First-principles data

Q: What does RPBE give for Cr5Ge3 [I4/mcm]?
A: The lattice constant a is 9.523 Å and the c is 4.827 Å.
Experiment gives Cr5Ge3 (I4/mcm) a = 9.41, c = 4.78 Å (tetragonal).

Q: What does HSE06 give for K2SiO3 [P21/c] (remark: it relaxed far from the starting structure)?
A: The volume per atom is 17 Å3/atom.
When it is measured, the volume is 16.80 Å³/atom (diffraction).

Q: What does optB86b-vdW give for CaTi2O4-type MgCr2O4?
A: The lattice constant a is 2.807 Å, the lattice parameter b is 9.554 Å and the c is 9.708 Å.
Measurements on MgCr2O4 (Cmcm) find a = 2.851, b = 9.489, c = 9.679 Å (powder, X-ray diffraction, on the paper's own axes).

Q: What does r²SCAN give for tetradymite-type Sb2Te2Se [R-3m]?
A: The calculated smallest direct band-gap energy Eg,dir is 0.38 eV.
In the lab, it shows a band gap of 0.34 eV (296 K, optical transmission).

Task: estimate the HSE06+D3 result for MgIn2S4 [Imma].
Answer: enthalpy of formation -1.0 eV atom⁻¹

Task: estimate the vdW-DF-cx result for C15 ZrCr2.
Answer: spin moment per Cr atom 0.00 μB

Q: What does HSE06+D3 give for sulvanite Cu3VS4?
A: The calculated smallest direct band-gap energy Eg,dir is 2.42 eV.

Task: estimate the revPBE result for CsSCN [Pnma] (remark: it relaxed far from the starting structure).
Answer: lattice constant a 8.605 Å, lattice parameter b 7.575 Å and c 9.044 Å
As measured, it has a = 7.978, b = 6.332, c = 8.332 Å (diffraction, on the paper's own axes).

Q: What does r2SCAN0 give for L21 Ni2NbGa?
A: The volume per atom is 13 Å3/atom.

Task: estimate the LDA result for α-Li3N.
Answer: lattice constant a 3.543 Å and c 3.786 Å
As measured, it has a = 3.66, c = 3.89 Å (P6/mmm).

Q: What does r2SCAN+D4 give for BiSbTeSe2 [R3m]?
A: The lattice constant a is 4.177 Å and the c is 30.013 Å.
In the lab, it shows a = 4.16, c = 29.41 Å (powder XRD of crushed crystals).

Q: What does BLYP give for PbBiO2Cl [Cmcm]?
A: The volume per atom is 22 Å3/atom.
As measured, it has a volume of 19.49 Å³/atom (diffraction).

Q: What does HSE06 give for demicheleite-(I) (BiSI) [Pnma]?
A: The calculated band gap is 2.6 eV.
Experimentally, it has a band gap of 1.5 eV (powder, room-temperature diffuse reflectance).

Q: What does r²SCAN give for triclinic ZnMoO4 (at the r2SCAN+D4 geometry) (remark: of the electrons alone, at long wavelengths)?
A: The refractive index n is 1.89 and the refractive index anisotropy (Δn) is 0.0617.

Task: estimate the LAK result for rhombohedral perovskite PrAlO3.
Answer: lattice constant a 5.383 Å and c 13.093 Å
As measured, it has a = 5.334, c = 12.97 Å (rhombohedral, hexagonal cell).

Task: estimate the rVV10 result for RbPSe6 [Pca21].
Answer: lattice constant a 12.033 Å, lattice parameter b 6.825 Å and c 11.425 Å
Experiment gives it a = 11.776, b = 6.858, c = 11.46 Å (293 K, diffraction, on the paper's own axes).

Task: estimate the r2SCAN0 result for defect chalcopyrite HgGa2S4.
Answer: lattice constant a 5.567 Å and c 10.224 Å
In experiments on it, a = 5.5 Å.

Q: What does revPBE+D3 give for LaCuOS [P4/nmm]?
A: The lattice constant a is 3.942 Å and the c is 8.325 Å.
Experimentally, LaCuOS (P4/nmm) has a = 3.996, c = 8.517 Å (powder, X-ray diffraction).

Task: estimate the vdW-DF3-opt2 result for cubic BN.
Answer: volume per atom 6 Å3/atom
Measurements on it find a volume of 5.91 Å³/atom (diffraction).

Q: What does r²SCAN give for RbCu2VS4 [Ama2]?
A: The volume per atom is 23 Å3/atom.
As measured, it has a volume of 22.71 Å³/atom (293 K, diffraction).

Task: estimate the r2SCAN+D3 result for Rb2AgVS4 [Fddd].
Answer: enthalpy of formation -1.1 eV atom⁻¹

Task: estimate the B3LYP result for rock-salt SrS [Fm-3m].
Answer: enthalpy of formation -2.5 eV atom⁻¹
When it is measured, the formation enthalpy is -473 kJ/mol (298 K).

Task: estimate the BEEF-vdW result for KEuGeS4 [P21] (remark: the same as without the splitting, since it is a metal in BEEF-vdW).
Answer: highest Γ-point phonon frequency including LO-TO splitting 383 cm^-1

Q: What does HSEsol give for Ba3V4O13 [C2/c]?
A: The electronic dielectric constant is 3.21.